DFT results

According to SCAN+rVV10, hexagonal Fe3Sn has a density of states within about 0.2 eV of the Fermi level of 0.575 states/eV per atom, a spin polarisation near the Fermi level of -29.81 % and a largest spin moment on one atom of 2.677 μB. When Fe3Sn (P63/mmc) is measured, the ordered moment is 2.2 μB (for Fe, saturation magnetisation). At the LDA level, A15 IrNb3 (+1% biaxial strain in the (001) plane) shows a density of states within about 0.2 eV of the Fermi level of 0.703 states/eV per atom, an energy relative to the unstrained cell of 5.435 meV/atom and a mean in-plane stress, positive in tension of 5.200 GPa. At the HSE level, BaPdAs (P-6m2) shows a density of states within about 0.2 eV of the Fermi level of 0.365 states/eV per atom and a mean Fermi velocity of 7.044 10⁵ m/s. According to GGA-PBEsol, TaNbC2 (Pmmn) has a density of states within about 0.2 eV of the Fermi level of 0.321 states/eV per atom, a shear modulus (Hill average) of 216.2 GPa, a Young's modulus (Hill average) of 532.9 GPa, a Poisson's ratio (Hill average) of 0.232, a longitudinal speed of sound in a polycrystal of 7.422 km/s and a transverse speed of sound in a polycrystal of 4.382 km/s. At the BLYP level, NNi3 (P6322) (+1.2% biaxial strain in the (10-10) plane) shows a density of states within about 0.2 eV of the Fermi level of 0.602 states/eV per atom. According to LDA, PtPbBiO6 (P312) (+1.2% biaxial strain in the (0001) plane) has a density of states within about 0.2 eV of the Fermi level of 0.354 states/eV per atom. According to r²SCAN, body-centered tetragonal In has a density of states within about 0.2 eV of the Fermi level of 0.392 states/eV per atom and a mean Fermi velocity of 16.87 10⁵ m/s. At the r2SCAN+SOC level, MoNi2Ru (P4/mmm) shows a density of states within about 0.2 eV of the Fermi level of 1.520 states/eV per atom and a mean Fermi velocity of 2.634 10⁵ m/s.